1. LaOCl (P4/nmm): PBEsol volume per atom 18.9 Å3/atom; vs measured: volume = 19.46 Å³/atom (diffraction)
2. Co2Hf (Fd-3m), -1.5% (001) biaxial strain: PBEsol (remark: doubtful) net magnetization 0.14 μ_B/atom
3. MgZnGa4O8 (F-43m): PW91 volume per atom 10.9 Å3/atom
4. TiZrBa2O6 (Pmm2), pressurized to 4 GPa: PBEsol electron band mass 1.25 m₀
5. AlB5N6 (Amm2): r²SCAN+rVV10 calculated lowest direct bandgap 3.347 eV
6. PbMgF6 (P4/mmm), pressurized to 6 GPa: PBEsol volume per atom 16.5 Å3/atom; vs measured: PbMgF6 (R-3) at ambient pressure: volume = 13.88 Å³/atom (diffraction)
7. Al2CoTi (R3m): EAM (force field) (remark: doubtful: it relaxed to a cell whose proportions differ from the given one's by over 8%) lowest optical phonon frequency at Γ (imaginary shown as negative) 93.76 1/cm
8. TiGe2 (I4/mmm): LDA electronic density of states near the Fermi level (within about 0.2 eV) 0.942 states/eV per atom, average band velocity magnitude at EF 4.125 10⁵ m/s